Simulation summary

[HSE06@PBE] GeBiSb3Te7 [P3m1], (0001) in-plane biaxial strain of -2.4%: calculated band gap Eg = 0.31 eV
[HSE06@PBE] ZnB2ZrO6 [R-3]: calculated minimum direct band gap = 6.287 eV
[PET-MAD-S 1.6+D3(BJ) (machine-learned potential)] Mg2SnGeN4 [Pc], (100) in-plane biaxial strain of +0.75%: strain energy = 1.219 meV per atom, average in-plane normal stress (+ tensile, − compressive) = 2.099 GPa
[HSE06@PBE] Zn2CdHgS4 [P-42m], keeping the Zn2CdHgSe4 lattice: calculated minimum direct band gap = 1.418 eV
[PBE+U] PbMnTi2O6 [P4/mmm] (remark: doubtful): hole conductivity effective mass (directional harmonic mean) = 1.503 m₀
[PET-OMAD-S (machine-learned potential)] FeSbAs [Pmn21], (001) in-plane biaxial strain of -0.5%: strain energy = 0.779 meV per atom, average in-plane normal stress (+ tensile, − compressive) = -1.482 GPa
[PET-MAD-S 1.6 (machine-learned potential)] Nb4VC2N3 [P-6m2]: lowest q = 0 optical phonon frequency ν_opt (minus sign if imaginary) = 95.37 1/cm
[LDA (VWN)+U] Li2CoCl4 [Cmmm], ε_[010] = +0.5%, uniaxial: net magnetization = 0.43 Bohr magnetons per atom [expt.: unstrained Li2CoCl4 (Cmmm): saturation moment per atom = 0.34 μB (powder, in a saturating field, 2.5 K, SQUID magnetisation at 70 kOe)]
[MACE-MPA-0 (machine-learned potential)] CsYHf2O6 [P4/mmm]: stiffness matrix element C44 = 62.20 GPa, Hill-averaged Poisson ratio = 0.290, longitudinal wave speed cL in a polycrystal = 5.882 km/s, isotropic aggregate VS = 3.201 km/s, elastic Debye temperature θD = 439.3 K
[PBE0@PBE] HfSnSi2O8 [I-4m2], -0.5% biaxial strain in the (001) plane: calculated band gap Eg = 5.59 eV
[DFT (LDA)] beta-zirconium nitride chloride, (0001) in-plane biaxial strain of -4.5%: hole conductivity effective mass (directional harmonic mean) = 0.703 m₀, strain energy = 61.45 meV per atom, average in-plane normal stress (+ tensile, − compressive) = -14.08 GPa
[GFN1-xTB (tight binding)] PbRu3O8 [C2/m]: lowest q = 0 optical phonon frequency ν_opt (minus sign if imaginary) = -84.32 1/cm
[vdW-DF-cx] ThP2C [R-3m] (remark: doubtful: it includes the strain energy of another functional's geometry): formation energy per atom = -0.05 eV/atom
[DFT (PBE)] HfZrGe2O8 [I-4]: CBM effective mass = 0.82 m₀
[DFT (LDA)] body-centered cubic tungsten: average volume per atom = 15.3 Å³ per atom [expt.: volume = 15.85 Å³/atom (diffraction)]
[MACE-MPA-0 (machine-learned potential)] Ru7Co [P4/mmm] (remark: without LO-TO splitting): highest-frequency Γ mode without LO–TO splitting = 177 1/cm
[rVV10] Re2N [P63/mmc]: electronic density of states near the Fermi level (within about 0.2 eV) = 0.378 states/eV per atom
[DFT (PBE)] CrN (chromium mononitride) [I4/mmm], (001) in-plane biaxial strain of +2.4%: maximum spin magnetic moment on a single atom = 2.444 Bohr magnetons, strain energy = 18.88 meV per atom, average in-plane normal stress (+ tensile, − compressive) = 13.77 GPa [expt.: unstrained CrN (orthorhombic antiferromagnetic, Pnma): ordered moment = 2.36 μB (for Cr, neutron diffraction)]
[HSE06@PBE] ordered Ge0.5Si0.5O2 [C2221], ε_[001] = +2%, uniaxial: calculated band gap Eg = 6.32 eV
[DFT (PBEsol)] FePt2Ni9 [P4/mmm], -2% uniaxial strain along [001]: calculated band gap Eg = 0.00 eV
[PET-OMAD-S (machine-learned potential)] KAg2PS4 [I-42m]: lowest q = 0 optical phonon frequency ν_opt (minus sign if imaginary) = 28.93 1/cm
[DFT (PBE)] B20 nickel monosilicide [P213]: electronic density of states near the Fermi level (within about 0.2 eV) = 0.334 states/eV per atom
[PET-OMAD-S (machine-learned potential)] delafossite PdCoO2 [R-3m], ε_[11-20] = -1.2%, uniaxial: average volume per atom = 10.0 Å³ per atom
[DFT (PBE)] PtNi3SiGe3 [Pm], (001) in-plane biaxial strain of -2%: average volume per atom = 14.0 Å³ per atom